First-principles data

diiron silicide (No. 164), Pd substituting for Si, 1 in every 12 substituted by r²SCAN (remark: doubtful: it includes the strain energy of another functional's geometry) → substitutional energy 2.35 eV
Ca2Mg2CuP3 (P63/mmc), neutral Mg-on-Cu antisite, 48-atom cell, from the pure elements by PET-OMAD-S (machine-learned potential) → formation energy E_f 0.28 eV
CuAgY (No. 107) by r²SCAN → cell volume per atom 19.4 Å³/atom
Sn3Pd12W (No. 123) by BEEF-vdW (remark: doubtful: it includes the strain energy of another functional's geometry) → formation energy from the elements -0.33 eV/atom
ordered Sr0.7Ca0.3(001) (No. 2), thickness t = 10.2 Å by HSE12s → density of states within about 0.2 eV of the Fermi energy 1.154 states/eV per atom
PtRuHfSi2 (No. 119) by PBEsol → lowest optical phonon frequency at Γ (imaginary shown as negative) 83.77 cm-1
V2Ta2PbO11 (No. 166) by HSE06 → calculated band gap Eg 4.14 eV [experiment: V2Ta2PbO11 (Cm): band gap 2.24 eV (powder, UV-vis diffuse reflectance)]
Ag2CaSi2 (No. 139), neutral Ag on the Ca site, 25-atom supercell, elemental reference states by PBEsol → formation energy E_f 3.44 eV
BiY2O2 (No. 139), Hf substituting for Y, 1 in every 10 substituted by r²SCAN → density of states within about 0.4 eV of the Fermi energy 0.122 states/eV per atom
scandium thiophosphate, Ti substituting for Sc in a sheet, 1 in every 6 substituted by r²SCAN → calculated energy gap between occupied and unoccupied states 0.914 eV
ZnIr4Fe(110) (No. 123), thickness t = 7.6 Å by r²SCAN (remark: not the ground state; doubtful) → E_surf 2.68 J m-2
Ta4FeP (P4/mcc), Ni substituting for Fe, 1 in 4 by PBEsol+DMFT → largest long-lived d-shell local moment in the paramagnetic state 0.195 μ_B, largest instantaneous d-shell magnetic moment 1.735 μ_B
ordered CdSe0.6Te0.4(010) (No. 160), thickness t = 6.6 Å by PBEsol → VBM depth below vacuum 5.46 eV
Al2ZnNiIr2Zr3 (No. 8), Ta substituting for Zr (site 1 of 2), 1 in every 9 substituted by LDA (remark: doubtful: it includes the strain energy of another functional's geometry) → substitutional energy 0.90 eV
TcAg2I6 (No. 148), 2D sheet, 1L nanosheet by HSE06 → calculated band gap Eg 0.00 eV
AlZn4Pd3La2 (No. 115), neutral vacant Zn site (site 2 of 3), supercell size: 30 atoms by r²SCAN → density of states within about 0.4 eV of the Fermi energy 0.517 states/eV per atom